Calculated properties

DFT (r2SCAN) gives tetragonal ordered Zn0.5Cd0.5Te (P4/mmm, #123) a mean atomic volume of 26.0 A^3/atom.
vdW-DF-cx gives 1T-HfS2 (P-3m1) a mean atomic volume of 21.8 A^3/atom.
SevenNet-l3i5+D3(BJ) (machine-learned potential) predicts that monoclinic ordered Ge0.75Si0.25O2 (C2/m, #12) has a mean atomic volume of 9.1 A^3/atom.
When BAs (F-43m) is measured, the volume is 13.63 Å³/atom (diffraction). DFT-PBE predicts that cubic BAs (F-43m) has a mean atomic volume of 13.9 A^3/atom.
DFT-PBE gives tetragonal ZnZr2 (I4/mmm, #139) a mean atomic volume of 20.5 A^3/atom.
DFT-PBE predicts that RuCu2Al6 (P-3m1) has a mean atomic volume of 16.6 A^3/atom.
PET-OMat-S (machine-learned potential) gives orthorhombic PtCuAl4 (Cmme, #67) a mean atomic volume of 15.8 A^3/atom.
In experiments on AlN (P63mc), the volume is 10.43 Å³/atom (diffraction). DFT-PBEsol predicts that cubic aluminium nitride (F-43m, #216) has a mean atomic volume of 10.5 A^3/atom.